First-principles data

MoWCaSrO$_8$ (I-4, #82) | DFT (LDA) | hole mass (harmonic mean over directions) 2.386 m_e
CuAgSb (F-43m, #216), (001)-plane biaxial strain: -4.5% | DFT (PBEsol) | calculated band gap 0.00 eV
YLa$_3$O (Pm-3m, #221), 1.5 GPa | DFT (r2SCAN) | volume 27.3 Å³/atom
GaCoRuTi (F-43m, #216) | DFT (LDA) | lowest optical phonon at the zone centre (negative if imaginary) 236.0 cm⁻¹
gamma-Sr$_2$GeSe$_4$, ε$_{biax}$ = -2.25% in the (001) plane, all other strains zero | GLLB-SC | calculated smallest direct gap 3.000 eV; vs observed: unstrained Sr2GeSe4 (Ama2): band gap 2.0 eV (optical)
SnGeO4 (Pmmm), +4.5% uniaxial strain along [100] | hybrid DFT (HSE06) | lattice constant a 3.168 Å | lattice constant b 6.390 Å | lattice constant c 6.425 Å | density 6.519 g/cm³ | mean distance to the nearest neighbour 1.943 Å | shortest distance from Sn to its first shell of neighbours 1.962 Å
RuTi$_2$Si$_2$ (Immm, #71) | r²SCAN+SOC | energy of formation -0.77 eV/atom
MoNbN (P4/nmm, #129), (001)-plane biaxial strain: +1% | hybrid DFT (HSE06) | volume 12.4 Å³/atom
Zn$_3$Ag$_2$ (P-3m1, #164) | hybrid DFT (HSE06) | density of states within about 0.2 eV of the Fermi level 0.322 states/eV per atom
Ni$_3$B (trinickel boride) (R-3c, #167) | DFT (PBEsol) | volume 9.7 Å³/atom; vs observed: Ni3B (Pnma): volume 9.48 Å³/atom (293 K, diffraction)
1T-titanium disulphide, uniaxial strain ∥ [11-20]: -2% | DFT (LDA) (remark: without LO-TO splitting) | top optical phonon 398 cm-1
La2CuSi (Fm-3m) | BLYP (remark: without LO-TO splitting) | top optical phonon 181 cm-1
Zn$_2$CdMg$_2$Te$_5$ (R3m, #160) | hybrid DFT (HSE06) | calculated band gap 2.09 eV
Ti4AlN2S (P-6m2) | hybrid DFT (HSE06) | volume 12.4 Å³/atom
In2Al2SbAs3 (P-4m2), -1.5% uniaxial strain along [001] | hybrid DFT (HSE06) (remark: without LO-TO splitting) | top optical phonon 354 cm-1
TaTlF$_6$ (R-3m, #166) | DFT (PBEsol) (remark: doubtful: two programs disagree under PBEsol) | elastic Debye temperature 131.9 K